Computed values

* ZnIn2Se4 in I-4: LDA V/N 25.7 A^3/atom [experiment: volume 26.60 Å³/atom (diffraction)]
* CaSrF4 in R-3m, neutral F vacancy (10-fold site), 24-atom cell, from the pure elements: SevenNet-0+D3(BJ) (machine-learned potential) defect formation enthalpy ΔHf 6.52 eV
* orthorhombic SnS (010) in Pnma, d_slab = 6.0 Å: optB86b-vdW electron affinity χ 4.43 eV [experiment: SnS (Pnma): electron affinity 3.65 eV (single crystal, 300 K, XPS and IPES)]
* FeMoSi2 in P21, (100) surface, 9.3 Å film: PBEsol surface formation energy 2.98 J/m^2
* willemite-II Si3N4 in I-43d, Ga_Si, 1-in-12 replacement: r2SCAN total spin magnetic moment of the cell 0.999 μB, maximum local spin moment 0.078 μB
* orthorhombic Sn3GeO8 in Cmmm, neutral Vac_Sn (site 1 of 2), supercell of 24 atoms: PBEsol maximum local spin moment 0.433 μB
* VPt2Si3 in Pmc21, neutral V-on-Si antisite (9-fold site), 24-atom cell: LDA average outward relaxation of the first-neighbor shell around the defect 0.002 Å, largest displacement magnitude among host-lattice atoms 0.094 Å
* hexagonal GeO2 in P6_3/mmc: PBEsol+D3(BJ) (remark: doubtful: it includes the strain energy of another functional's geometry) formation energy per atom -1.26 eV per atom [experiment: GeO2 (phase not stated): formation enthalpy -580 kJ/mol, or -2.004 eV/atom (298 K)]
* Li2Si2O5 in P2, V substituting for Si, 1 in 8: r2SCAN (remark: doubtful: it includes the strain energy of another functional's geometry) substitution energy 1.92 eV
* theta-TaN (11-20) in P-6m2, d_slab = 8.9 Å: AM05 density of states within about 0.2 eV of the Fermi energy 0.518 states/eV per atom
* AlInP2 in P-4m2: CHGNet 0.3.0 (machine-learned potential) V/N 23.0 A^3/atom
* tetragonal YSc3InN5 in I4mm, Mg_Y, 1-in-5 replacement: PBEsol unit-cell edge length a 3.234 Å, lattice parameter c 22.90 Å, average distance from the dopant site to its 6 nearest neighbors 2.293 Å, change in average atomic volume -1.303 %
* tetragonal HfVNiSi2 in I-4m2: PBEsol density of states within about 0.2 eV of the Fermi energy 0.948 states/eV per atom
* trigonal SnGe3 in P3m1, Sb_Ge (next to 4 Ge), 1-in-27 replacement: PET-OMAD-S (machine-learned potential) substitution energy 0.31 eV
* monoclinic Fe4B3 in C2/c: PBE unit-cell edge length a 6.432 Å, b lattice parameter 4.981 Å, lattice parameter c 7.623 Å, density 7.098 g/cc, average nearest-neighbor distance ⟨dNN⟩ 1.967 Å, angle β between the conventional lattice vectors a and c 101.4 degrees
* rhombohedral Li4SSe (11-20) in R-3m, d_slab = 6.2 Å: LDA calculated smallest direct gap 2.815 eV
* trigonal W3MoSe4Te4 in P3m1, neutral W_Te (site 2 of 4), supercell of 36 atoms: rev-vdW-DF2 (remark: doubtful) total spin magnetic moment of the cell 0.012 μB
* B-Ta2O5 in C2/c, (001) surface, 5.4 Å film: HSEsol VBM depth below vacuum 8.62 eV
* tetragonal ZrHfCN in P4/mmm, neutral Vac_N, supercell of 32 atoms: PBEsol average outward relaxation of the first-neighbor shell around the defect 0.085 Å, largest displacement magnitude among host-lattice atoms 0.108 Å
* tetragonal Ru2HgSi (110) in P4/mmm, d_slab = 4.1 Å: PBEsol surface formation energy 1.96 J/m^2
* trigonal TiSnSe4 in P3m1, Bi_Ti, 1-in-4 replacement: r2SCAN calculated max. energy gap near EF 0.306 eV, calculated HOMO-LUMO energy gap ΔEHL 0.000 eV
* monoclinic CaBrCl (110) in P2/m, d_slab = 10.6 Å: PBEsol VBM depth below vacuum 6.87 eV
* monoclinic LiCdPO4 in C2, at a (110) biaxial strain of +1.6%: PBEsol calculated max. energy gap near EF 2.994 eV, calculated HOMO-LUMO energy gap ΔEHL 2.994 eV
* AgP2 in P21/c: PBEsol unit-cell edge length a 6.146 Å, b lattice parameter 5.025 Å, lattice parameter c 7.768 Å [experiment: a = 6.217, b = 5.059, c = 7.806 Å (on the paper's own axes)]